DFT results

Within PBE+D3(BJ), VPBr (P3m1) is found to have a formation energy of -0.42 eV per atom. Within PBE+D3(BJ), a neutral interstitial H atom (Hᵢ) in monoclinic Pt₂SSe₂Te (Pm, no. 6) (24-atom cell, chemical potentials of the pure elements) is found to have a formation energy of 0.66 eV. the monoclinic CoGePtSi(100) surface (P2₁, no. 4) (9.6-Å-thick slab) was studied in r²SCAN, where its density of states within about 0.2 eV of the Fermi level equals 0.524 states/eV per atom. Within PBEsol, a neutral Si monovacancy (V_Si) (site 3 of 5) in monoclinic GeN₈Si₅ (Pm, no. 6) (28-atom cell, chemical potentials of the pure elements) is found to have a formation energy of 11.82 eV. β-quartz GeO2 (P6222) was studied in PBE (remark: doubtful), where its mean distance to the nearest neighbour equals 1.750 Å and its mean distance from Ge to its 4 nearest neighbours equals 1.750 Å. Na2MgC2O6 (R-3) was studied in r²SCAN, where its lattice constant a equals 4.929 Å and its lattice constant c equals 16.25 Å. In experiments on it, a = 4.938, c = 16.388 Å (298 K, synchrotron powder XRD). the tetragonal NbRu₂Ta(110) surface (P4/mmm, no. 123) (4.3-Å-thick slab) was studied in PBEsol, where its surface energy equals 2.60 J/m². A neutral Cu monovacancy (V_Cu) in orthorhombic AlCuTi₂ (Pmmm, no. 47) (cell size N_atoms = 32) was studied in PBEsol, where its density of states within about 0.4 eV of the Fermi level equals 0.988 states/eV per atom. Within PBEsol, Al substituting for Mn in L12 Ni3Mn (Pm-3m) (1 in 8) is found to have a substitution energy of -1.48 eV. Within MACE-MPA-0+D3(BJ) (machine-learned potential), monoclinic GaIn₂N₆Sc₃ (C2/m, no. 12) is found to have a shear modulus (Hill average) of 119.8 GPa, a Young's modulus (Hill average) of 298.8 GPa, a highest zone-centre vibration of the computed cell of 556.5 cm⁻¹ and an energy of mixing from ScGaN2 and ScInN2 in the P4/mmm structure of 1.936 meV/atom. Within PBE+D3(BJ), an atomically thin sheet of monoclinic S₈SnTi₂Zr (Pm, no. 6) (2-layer) is found to have a cleavage energy of 0.43 J/m². Within rev-vdW-DF2, orthorhombic AsBrSn₂ (Pmn2₁, no. 31) (remark: without LO-TO splitting) is found to have a highest zone-center phonon of 209 cm⁻¹. Within r²SCAN, cubic O₃Re (remark: doubtful) is found to have a density of states within about 0.4 eV of the Fermi level of 0.249 states/eV per atom. monoclinic GaInN₃Sc (Cm, no. 8) was studied in PBEsol, where its density equals 5.504 g/cm³, its mean distance to the nearest neighbour equals 2.015 Å, its lattice constant a equals 17.72 Å, its lattice constant b equals 3.400 Å, its lattice constant c equals 5.437 Å and its β of the conventional cell equals 90.19 °. Within LDA, an atomically thin sheet of rhombohedral GaSbSe₂Te (R3m, no. 160) (2-layer) (remark: doubtful) is found to have a work function of 4.45 eV. the trigonal BiPdPtSb(112̄0) surface (P3m1, no. 156) (8.4-Å-thick slab) was studied in PBEsol, where its theoretical band gap equals 0.00 eV. Within r²SCAN, tetragonal SSeYb₂ (P4/mmm, no. 123) is found to have a density of 8.211 g/cm³, a mean distance to the nearest neighbour of 2.848 Å, a mean distance from Se to its 6 nearest neighbours of 2.848 Å and a mean distance from S to its 6 nearest neighbours of 2.848 Å. Within PET-OMAD-S+D3(BJ) (machine-learned potential), neutral antisite Se on the Ge sublattice (Se_Ge) in triclinic GeSSe₅Sn₂ (P1, no. 1) (36-atom cell, chemical potentials of the pure elements) is found to have a formation energy of 0.80 eV. the orthorhombic C₃MoSi₂(010) surface (Imm2, no. 44) (9.7-Å-thick slab) was studied in LDA (remark: doubtful: it includes the strain energy of another functional's geometry), where its surface energy equals 1.72 J/m². the orthorhombic H₂Yb(100) surface (Pnma, no. 62) (11.3-Å-thick slab) was studied in PBEsol (remark: 4f levels left out), where its electron affinity equals 2.54 eV. the orthorhombic CoNiRu(010) surface (Imm2, no. 44) (8.8-Å-thick slab) was studied in RPBE (remark: doubtful: it includes the strain energy of another functional's geometry), where its surface energy equals 2.46 J/m². Within PBEsol, Fe substituting for Mo (Fe_Mo) in rhombohedral HfMo₃WZr (R3m, no. 160) (1-in-12 replacement) is found to have a substitution energy of 0.18 eV. Within PET-OMat-S+D3(BJ) (machine-learned potential), an atomically thin sheet of monoclinic MoS₂Se₂W (Cm, no. 8) (2-layer) is found to have a cleavage energy of 0.53 J/m². Within MS2, the (010) surface of γ-TeO2 (P212121) (10.2 Å film) is found to have an ionization energy of 5.98 eV.